Net moment: theory against experiment

Mn2Ga5 (P4/mbm)
- calculated, hybrid DFT (HSE06): 0.964 μB/atom
- calculated, r²SCAN+rVV10: 0.735 μB/atom
- calculated, revTPSS: 0.628 μB/atom
- calculated, DFT (PBEsol): 0.569 μB/atom
- calculated, DFT-LDA: 0.539 μB/atom
- calculated, DFT (PBE): 0.627 μB/atom
- calculated, HISS: 1.039 μB/atom
- calculated, DFT (r2SCAN): 0.733 μB/atom
- lab: 0.3871 μB (saturation moment per atom, magnetisation measurement)

EuRu2As2 (I4/mmm)
- calculated, DFT (PBEsol): 1.374 μB/atom
- calculated, DFT (r2SCAN): 1.38 μB/atom
- calculated, hybrid DFT (HSE06): 1.401 μB/atom
- lab: 1.352 μB (saturation moment per atom, polycrystal, 2 K, SQUID magnetometry in 10 kOe)

EuPtAs (I41md)
- calculated, DFT (r2SCAN): 0 μB/atom
- lab: 2.333 μB (saturation moment per atom, tetragonal LaPtSi-type, single crystal, in a saturating field, 2 K, isothermal magnetisation)

CuCr2S4 (Fd-3m)
- calculated, DFT-LDA: 0.715 μB/atom
- calculated, DFT (PBEsol): 0.719 μB/atom
- calculated, DFT (r2SCAN): 0.73 μB/atom
- calculated, revPBE: 0.722 μB/atom
- calculated, DFT (PBE): 0.722 μB/atom
- lab: 0.654 μB (saturation moment per atom, spinel, 4 K)
- lab: 0.71 μB (saturation moment per atom, spinel, approximate value)

CaCu5-type YCo5
- calculated, DFT (r2SCAN): 1.317 μB/atom
- calculated, DFT-LDA: 1.093 μB/atom
- calculated, vdW-DF-C09: 1.093 μB/atom
- calculated, DFT (PBEsol): 1.139 μB/atom
- calculated, LDA (VWN): 1.1 μB/atom
- calculated, rev-vdW-DF2: 1.117 μB/atom
- calculated, AM05: 1.135 μB/atom
- calculated, DFT (PBE): 1.161 μB/atom
- lab: 1.402 μB (saturation moment per atom, CaCu5 type hexagonal, single crystal, 4 K, SQUID magnetometry)
- lab: 1.388 μB (saturation moment per atom)
- lab: 1.38 μB (saturation moment per atom, average per Co atom)

L12-ordered CrPt3
- calculated, WC: 0.671 μB/atom
- calculated, DFT-LDA: 0.647 μB/atom
- calculated, BEEF-vdW: 0.692 μB/atom
- calculated, BLYP: 0.685 μB/atom
- calculated, DFT (PBEsol): 0.662 μB/atom
- calculated, DFT (PBE): 0.67 μB/atom
- calculated, hybrid DFT (HSE06): 0.659 μB/atom
- calculated, DFT (r2SCAN): 0.752 μB/atom
- lab: 0.63 μB/atom (from the magnetisation, on an annealed alloy)
- lab: 0.545 μB (saturation moment per atom, Cu3Au type, 0 K, ordered state)

HoMn2Si2 (I4/mmm)
- calculated, PBEsol+SOC: 1.411 μB/atom
- calculated, DFT (r2SCAN): 1.705 μB/atom
- calculated, DFT (PBEsol): 1.441 μB/atom
- calculated, hybrid DFT (HSE06): 1.78 μB/atom
- calculated, SCAN+rVV10: 1.673 μB/atom
- calculated, rev-vdW-DF2+U: 1.465 μB/atom
- calculated, DFT-LDA: 0.712 μB/atom
- lab: 1.33 μB (saturation moment per atom, ThCr2Si2 type, powder, 4.2 K, at 20 kOe, Faraday method)

Co2FeO4 spinel
- calculated, RPBE: 0.571 μB/atom
- calculated, DFT (r2SCAN): 0 μB/atom
- calculated, DFT (PBEsol): 0.571 μB/atom
- calculated, DFT (PBE): 0.571 μB/atom
- calculated, rSCAN: 1.365 μB/atom
- lab: 0.14 μB (saturation moment per atom, spinel, 0 K)
- lab: 0.143 μB (saturation moment per atom, spinel)

LaMnSi2 (Cmcm)
- calculated, DFT-LDA: 0.419 μB/atom
- calculated, DFT (r2SCAN): 0 μB/atom
- calculated, DFT (PBE): 0.472 μB/atom
- calculated, HSE12s: 1.029 μB/atom
- calculated, LAK: 0.829 μB/atom
- calculated, hybrid DFT (HSE06): 0.985 μB/atom
- calculated, SCAN: 0.505 μB/atom
- calculated, DFT (PBEsol): 0.457 μB/atom
- lab: 0.45 μB/atom (extrapolated to infinite field, at 4.2 K, by magnetic measurements, on a polycrystal)

LuCo4In (F-43m)
- calculated, DFT (r2SCAN): 1.072 μB/atom
- lab: 0.5717 μB (saturation moment per atom, single crystal, 5 K, SQUID magnetometry)

half-Heusler MnNiSb (F-43m)
- calculated, DFT-LDA: 1.33 μB/atom
- calculated, DFT (r2SCAN): 1.353 μB/atom
- calculated, r²SCAN+D3: 1.347 μB/atom
- calculated, hybrid DFT (HSE06): 1.39 μB/atom
- calculated, rev-vdW-DF2: 1.333 μB/atom
- calculated, DFT (PBE): 1.333 μB/atom
- calculated, PBE0: 1.357 μB/atom
- calculated, WC: 1.333 μB/atom
- lab: 1.28 μB (saturation moment per atom, C1b)

cubic Laves phase NpFe2
- calculated, DFT (PBE): 0.097 μB/atom
- calculated, DFT (r2SCAN): 0.02 μB/atom
- lab: 0.867 μB (saturation moment per atom, cubic Laves phase (MgCu2 type), magnetization)
- lab: 1.127 μB (saturation moment per atom, polycrystal, magnetization)

CePd2P2 (I4/mmm)
- calculated, DFT (PBE): 0.098 μB/atom
- calculated, DFT (r2SCAN): 0 μB/atom
- calculated, WC: 0.097 μB/atom
- lab: 0.386 μB (saturation moment per atom, ThCr2Si2-type tetragonal, single crystal, VSM magnetometry)
- lab: 0.328 μB (saturation moment per atom, ThCr2Si2-type tetragonal, single crystal, 2 K, SQUID magnetization)

Ba2CoGe2O7 (P-421m)
- calculated, r²SCAN+U: 0 μB/atom
- calculated, hybrid DFT (HSE06): 0 μB/atom
- calculated, DFT (r2SCAN): 0 μB/atom
- calculated, PBE+U: 0 μB/atom
- calculated, r²SCAN+U+rVV10: 0 μB/atom
- lab: 0.2583 μB (saturation moment per atom, in a saturating field, along c, 0.5 K, pulsed-field magnetization)

EuO (Fm-3m)
- calculated, revPBE+D3: 3.485 μB/atom
- calculated, hybrid DFT (HSE06): 3.5 μB/atom
- calculated, AM05: 3.45 μB/atom
- calculated, DFT (PBEsol): 3.45 μB/atom
- calculated, PBE0: 3.5 μB/atom
- calculated, DFT (r2SCAN): 3.49 μB/atom
- calculated, rVV10: 3.455 μB/atom
- calculated, DFT (PBE): 3.475 μB/atom
- lab: 3.4 μB (saturation moment per atom, rock-salt)
- lab: 3.5 μB (saturation moment per atom, rock salt, low-temperature limit)
- lab: 3.45 μB (saturation moment per atom)

LuFeO3 (Pnma)
- calculated, r²SCAN+rVV10: 0 μB/atom
- lab: 0.0108 μB (saturation moment per atom, orthoferrite, in a saturating field, weak ferromagnetic moment of canted antiferromagnet)